{"formula": "Rb2Zn3Se4O12", "sg": "P21/c, monoclinic", "xc": "r2SCAN", "energy of formation [eV/atom]": -1.33}
{"formula": "SrHI3O9", "sg": "P21/c, monoclinic", "xc": "r2SCAN+rVV10", "theoretical least direct gap [eV]": 3.61}
{"formula": "D03 GaFe3", "sg": "Fm-3m, cubic", "xc": "BLYP", "energy of formation [eV/atom]": -0.01}
{"formula": "1T-palladium ditelluride", "xc": "optB86b-vdW", "energy of formation [eV/atom]": -0.33, "expt.": "formation enthalpy = -75.75 kJ/mol (298.15 K, solution calorimetry)"}
{"formula": "lithium tetraborate", "sg": "I41cd, tetragonal", "xc": "B3LYP", "electronic permittivity": 2.38}
{"formula": "rutile MnF2", "sg": "P42/mnm", "xc": "HSE06", "electronic permittivity": 2.28, "expt.": "electronic permittivity = 2.25 (rutile, single crystal, along c, infrared reflectivity)"}
{"formula": "stannite-type copper cobalt tin sulfide", "xc": "PBE0", "volume [Å³/atom]": 19.9, "expt.": "volume = 19.63 Å³/atom (diffraction)"}
{"formula": "europium(III) tungstate", "sg": "C2/c, monoclinic", "xc": "revPBE", "theoretical band gap [eV]": 0.00}
{"formula": "frohbergite (iron ditelluride)", "xc": "rev-vdW-DF2", "lattice constant a [Å]": 5.240, "lattice constant b [Å]": 6.234, "lattice constant c [Å]": 3.869, "expt.": "a = 5.26 Å (ε, oP6, on the paper's own axes)"}
{"formula": "Ta2Tl4S11", "sg": "P-1, triclinic", "xc": "HSE06, corrected for spin-orbit coupling", "theoretical least direct gap [eV]": 2.36}
{"formula": "strontium magnesium fluoride", "sg": "P21, monoclinic", "xc": "RPBE", "lattice constant a [Å]": 8.064, "lattice constant b [Å]": 5.731, "lattice constant c [Å]": 8.014, "cell angle β [degrees]": 104.46}
{"formula": "C15 V2Ta", "xc": "r2SCAN+D3", "net moment [μB/atom]": 0.00}
{"formula": "Heusler InMnNi2", "xc": "r2SCAN", "net moment [μB/atom]": 1.23, "expt.": "saturation moment per atom = 1.1 μB (powder, ground-state spontaneous magnetisation)"}
{"formula": "Heusler Ru2TiSn", "sg": "Fm-3m", "xc": "HSE06", "energy of formation [eV/atom]": -0.84}
{"formula": "olivine lithium manganese phosphate", "xc": "revPBE", "remark": "of the electrons alone, at long wavelengths", "refractive index": 1.78, "birefringence": 0.0398, "expt.": "refractive index = 1.673 (at 589 nm, greatest principal value), size of the birefringence = 0.014 (lithiophilite, at 589 nm, approximate maximum birefringence)"}
{"formula": "LaFe4Sb12", "sg": "Im-3", "xc": "r2SCAN+D4", "spin moment of Fe [μB]": 1.04}